Calculated properties

formula  symmetry  system  experiment  theory  result
hexagonal CdSe  -  +1.6% biaxial strain in the (0001) plane  unstrained CdSe (P63mc): volume = 28.05 Å³/atom (diffraction)  LDA  volume 27.4 Å³ per atom
S3 Sn1 Sr1  Pnma  +4.5% uniaxial strain along [100], other dimensions held  -  GGA-PBE  mean electron effective mass 0.57 electron masses